Task: estimate the DFT (PBEsol) result for Zn2AuEuGe in #42.
Answer: density of states N(E) averaged over approximately EF ± 0.4 eV 1.575 states/eV per atom, spin polarization near EF 80.12 %, Voigt–Reuss–Hill shear modulus 36.37 GPa, polycrystalline Young's modulus (Hill) 95.25 GPa, largest single-site spin moment (m_max) 6.724 Bohr magnetons and Poisson's ratio from the Hill-averaged bulk and shear moduli 0.310

Task: estimate the BEEF-vdW result for Ni2SiO4 in Fd-3m.
Answer: largest single-site spin moment (m_max) 1.582 Bohr magnetons
When Ni2SiO4 (Pnma) is measured, the ordered moment is 2.03 μB (for Ni, 2 K, neutron powder diffraction).

Task: estimate the DFT (PBEsol) result for a cerium atom occupying a titanium lattice site (Ce_Ti) in α-PbO2-type TiO2 (1 in 8).
Answer: substitutional energy 0.0 eV

Q: What does HSE12 give for the NbTa2VC4 (11-20) surface in #166 (4.6 Å film)?
A: The calculated energy band gap is 0.0 eV.

Q: What does MACE-MPA-0 (machine-learned potential) give for YLi2RbCl6 in #148?
A: The volume per atom is 30 Å³/atom.

Q: What does r²SCAN+SOC give for Sn substituting for Cu (site 3 of 3) in eta2-AlCu in C2/m (1 in 15)?
A: The density of states N(E) averaged over approximately EF ± 0.4 eV is 0.232 states/eV per atom.

Task: estimate the DFT (r2SCAN) result for the Hf3Lu4O12 (100) surface in #2 (12.0 Å film).
Answer: E_vac − E_CBM 1.7 eV

Task: estimate the vdW-DF-cx result for zinc-blende SiGe.
Answer: calculated widest gap in the density of states around EF 0.588 eV and calculated HOMO-LUMO gap 0.588 eV
Experiment gives Si0.5Ge0.5 (alloy, amorphous) an optical gap of 1.43 eV (film, hydrogenated a-Si,Ge:H, about 50 at.% Ge, magnetron sputtered, Tauc plot).

Q: What does LDA+SOC give for the FeLaO3 (11-20) surface in #167 (5.4 Å film)?
A: The density of states N(E) averaged over approximately EF ± 0.2 eV is 0.586 states/eV per atom, the largest single-site spin moment (m_max) is 2.844 Bohr magnetons and the maximum absolute m_orb over all atomic sites is 0.067 Bohr magnetons.

Task: estimate the vdW-DF-cx result for Ge substituting for Al in AlF3 in Pm-3m (1 in 16) (remark: doubtful: it includes the strain energy of another functional's geometry).
Answer: substitutional energy 7.3 eV

Q: What does DFT (PBEsol) give for a gold atom occupying a palladium lattice site (Au_Pd) in PdScY in #62 (1 in 8)?
A: The substitutional energy is -0.1 eV.

Task: estimate the LAK result for the Pb2SeTe (101) surface in #141 (11.2 Å film).
Answer: E_vac − E_CBM 3.4 eV

Task: estimate the hybrid DFT (HSE06) result for the Al2RhRu2Nb (110) surface in #99 (6.5 Å film) (remark: doubtful: it includes the strain energy of another functional's geometry).
Answer: E_surf 2.3 J m-2

Q: What does hybrid DFT (HSE06) give for neutral nitrogen on the sulfur site (N_S) in Sc2NS in #194 (32-atom cell, from the pure elements) (remark: doubtful: it includes the strain energy of another functional's geometry)?
A: The formation enthalpy is 1.8 eV.

Q: What does mBEEF give for a neutral vacant gallium site (Va_Ga) (5-fold site) in Ga2PdIrLa in #129 (30-atom cell)?
A: The density of states N(E) averaged over approximately EF ± 0.4 eV is 0.608 states/eV per atom.

Task: estimate the hybrid DFT (HSE06) result for the AuMoTi2 (110) surface in #123 (11.3 Å film).
Answer: electron work function 4.3 eV

Q: What does TPSS give for Ge substituting for Au in NbAu2 in P6/mmm (1 in 18) (remark: doubtful: it includes the strain energy of another functional's geometry)?
A: The substitutional energy is 0.7 eV.

Task: estimate the DFT (PBEsol) result for Sc3C in #166.
Answer: density of states N(E) averaged over approximately EF ± 0.4 eV 1.161 states/eV per atom

Q: What does r²SCAN+SOC give for Zn3Pt4Ta in #123?
A: The density of states N(E) averaged over approximately EF ± 0.4 eV is 0.324 states/eV per atom.

Task: estimate the hybrid DFT (HSE06) result for a neutral vacant oxygen site (Va_O) (site 1 of 3) in IrSr3O6 in #14 (40-atom cell, from the pure elements) (remark: not the ground state; doubtful: it includes the strain energy of another functional's geometry).
Answer: formation enthalpy 2.8 eV

Task: estimate the r²SCAN+rVV10 result for the (100) surface of CdSnO3 in Pnma (11.2 Å film).
Answer: calculated energy band gap 1.5 eV
In the lab, bulk CdSnO3 (Pnma) shows a band gap of 3.0 eV (powder).

Task: estimate the DFT (PBEsol) result for Cu2Ag in #164.
Answer: density of states N(E) averaged over approximately EF ± 0.2 eV 0.293 states/eV per atom and mean Fermi velocity ⟨vF⟩ 11.03 10⁵ m/s

Task: estimate the HSE12 result for MoTa2Zr2C5 in #44.
Answer: density of states N(E) averaged over approximately EF ± 0.4 eV 0.248 states/eV per atom

Task: estimate the DFT (r2SCAN) result for the ReCs3O4 (100) surface in #121 (10.1 Å film).
Answer: E_surf 0.3 J m-2